{"formula": "GaPtMg2O6", "sg": "R3", "xc": "GGA-PBEsol", "bulk modulus [GPa]": 184}
{"formula": "PdSiSO2", "sg": "Pmma", "case": "4 GPa", "xc": "r2SCAN+rVV10", "density [g/cm³]": 5.803, "mean distance to the nearest neighbour [Å]": 1.905, "mean distance from the Pd site to its 4 nearest neighbours [Å]": 2.196}
{"formula": "C15 V2Hf", "measured": "volume = 16.80 Å³/atom (diffraction)", "xc": "GGA-PBEsol", "volume [Å³/atom]": 15.7}
{"formula": "ZrMn2As2", "sg": "I4/mmm", "xc": "HSE", "remark": "without LO-TO splitting", "top optical phonon [cm-1]": 293}
{"formula": "Y2O2ClBr", "sg": "P4mm", "xc": "SOGGA", "volume [Å³/atom]": 17.7}
{"formula": "FeSc5Se6", "sg": "P-31m", "xc": "GGA-PBEsol", "remark": "not the ground state", "calculated band gap [eV]": 0.00}
{"formula": "In2SeI4", "sg": "I4/mmm", "xc": "DFT-LDA", "lowest optical phonon at the zone centre (negative if imaginary) [cm⁻¹]": 29.47}
{"formula": "Pt3Co", "sg": "C2/m", "case": "biaxially strained by +1.2% in the (001) plane", "xc": "HSE12s", "calculated band gap [eV]": 0.00}